Simulation summary

1. C<sub>2</sub>SiTi (P6<sub>3</sub>mc): DFT-PBE ΔH<sub>f</sub> -0.1 eV atom⁻¹
2. GeInSc (F-43m), cell parameters taken from ScAuGe: DFT (r2SCAN) electronic density of states near the Fermi level (within about 0.2 eV) 0.703 states/eV per atom, ⟨v<sub>F</sub>⟩ 5.055 10⁵ m/s
3. C<sub>2</sub>SiSn<sub>3</sub> (P3m1), at p = 0.5 GPa: MACE-MPA-0 (machine-learned potential) average volume per atom 19 A^3/atom
4. KO<sub>6</sub>ScTi<sub>2</sub> (P4/mmm): SevenNet-l3i5 (machine-learned potential) (remark: without LO-TO splitting) highest-frequency Γ mode without LO–TO splitting 842 cm^-1
5. Bi<sub>2</sub>FeO<sub>6</sub>Ru (R3), (0001) plane strained biaxially by +1%: DFT-PBEsol strain component in the direction normal to (0001) -1.731 %
6. HfO<sub>4</sub>Ti (Pmc2<sub>1</sub>), (100) plane strained biaxially by +0.75%: DFT (r2SCAN) min. optical phonon freq. at Γ (imag. as negative) 30.64 cm^-1, average high-frequency dielectric constant 3.429, long-wavelength index of refraction (isotropic average) 1.852; vs measured: HfO4Ti (orthorhombic, Pbcn): refractive index = 2.2 (film, at 550 nm, annealed, XPS Hf:Ti 0.38:0.62)
7. Ni3GeSi2 (Pm), -2% uniaxial strain along [001]: DFT (LDA) average volume per atom 11 A^3/atom
8. HfO<sub>6</sub>SnSr<sub>2</sub> (I4/m), (001) plane strained biaxially by -1%: DFT-PBE computed bandgap energy 4.4 eV
9. NiAs-type CrTe (P63/mmc), -2.4% biaxial strain in the (11-20) plane: DFT-PBEsol magnetic moment per atom 1.6 μB per atom; vs measured: unstrained CrTe (P63/mmc): saturation moment per atom = 1.2 μB (extrapolated to 0 K)
10. C<sub>2</sub>NTa<sub>3</sub>V<sub>3</sub> (P3): SevenNet-l3i5 (machine-learned potential) ΔH<sub>f</sub> -0.6 eV atom⁻¹
11. NbRu<sub>4</sub>Ta<sub>2</sub>W (P4mm): PET-MAD-S 1.6 (machine-learned potential) average volume per atom 16 A^3/atom
12. W3TaS4Se4 (P3m1): DFT (LDA) (remark: doubtful) electronic density of states near the Fermi level (within about 0.4 eV) 0.196 states/eV per atom
13. half-Heusler TiNiSn (F-43m): GW (G0W0 from PBE) computed bandgap energy 0.7 eV
14. In2GaAlO6 (R3), +2.25% [0001] uniaxial strain: MACE-MPA-0 (machine-learned potential) energy relative to the unstrained structure 4.274 meV/atom, longitudinal stress in uniaxial tension (+) or compression (−) 5.473 GPa
15. Al<sub>4</sub>As<sub>2</sub>PSb (Pmm2), (001) plane strained biaxially by +2%: GFN1-xTB (tight binding) average volume per atom 23 A^3/atom
16. Ag<sub>5</sub>Mg<sub>3</sub>Y<sub>2</sub> (Amm2): PET-MAD-S 1.6 (machine-learned potential) ΔH<sub>f</sub> -0.1 eV atom⁻¹
17. AlCu<sub>2</sub>GaO<sub>4</sub> (C2/m): PBE+U average volume per atom 11 A^3/atom
18. GaSeTeTl (R3m): r2SCAN+D3(BJ) computed bandgap energy 0.3 eV
19. P2Se3 (P21/c), +2.4% uniaxial strain along [100]: PBE+D3(BJ) (remark: doubtful) c lattice constant 8.309 Å
20. BaO<sub>6</sub>RuSrTi (P4mm), (110) plane strained biaxially by -2.25%: DFT (LDA) (remark: doubtful) highest spin magnetic moment among all atomic sites 0.001 Bohr magnetons
21. GaMgN<sub>4</sub>ScSn (Pm): DFT-PBEsol average distance from the Sc site to its 4 nearest neighbors 2.091 Å
22. MoS<sub>2</sub>, nanosheet, +2% uniaxial strain along the shortest lattice vector: DFT-PBE ⟨d<sub>NN</sub>⟩ 2.407 Å, z<sub>max</sub> − z<sub>min</sub> of the atomic positions 3.110 Å, shortest S–neighbor distance in the first coordination shell 2.407 Å, distance from sulfur to the furthest atom in its first coordination sphere 2.425 Å, transverse in-plane strain ε<sub>trans</sub> -0.506 %
23. AuInSe<sub>2</sub> (P3m1): PW91 (remark: doubtful) ⟨v<sub>F</sub>⟩ 3.734 10⁵ m/s
24. Cs2SnI6 (Fm-3m), +0.75% biaxial strain in the (001) plane: DFT-PBEsol average volume per atom 43 A^3/atom; vs measured: unstrained Cs2SnI6 (Fm-3m): volume = 43.67 Å³/atom (293 K, diffraction)
25. Al<sub>2</sub>InN<sub>6</sub>Sc<sub>3</sub> (P3m1), cell parameters taken from InGa<sub>3</sub>Al<sub>2</sub>N<sub>6</sub>: DFT-PBE direction-averaged hole mass m<sub>h</sub> (harmonic mean) 0.664 m_e
26. VSn4S9Se (P3m1), -2.4% biaxial strain in the (0001) plane: DFT (LDA) electronic density of states near the Fermi level (within about 0.4 eV) 0.177 states/eV per atom, electron spin polarization in an energy window around E<sub>F</sub> 58.14 %, highest spin magnetic moment among all atomic sites 1.028 Bohr magnetons
27. Au<sub>2</sub>NiPt (P-6m2), cell parameters taken from PdPtAu<sub>2</sub>: LDA (VWN) magnetic moment per atom 0.1 μB per atom
28. CuInO (P4<sub>3</sub>22): DFT-PBEsol average volume per atom 18 A^3/atom
29. CsCuS<sub>2</sub> (Cmcm): DFT-PBEsol average volume per atom 34 A^3/atom
30. SSeSn<sub>4</sub>Te<sub>2</sub> (Pm): rev-vdW-DF2 ΔH<sub>f</sub> -0.4 eV atom⁻¹
31. CN<sub>2</sub>Ta<sub>6</sub> (C2/m): SCAN (remark: doubtful: it includes the strain energy of another functional's geometry) ΔH<sub>f</sub> -0.8 eV atom⁻¹
32. As<sub>2</sub>CdCoO<sub>7</sub> (C2/c): PBE+U magnetic moment per atom 0.0 μB per atom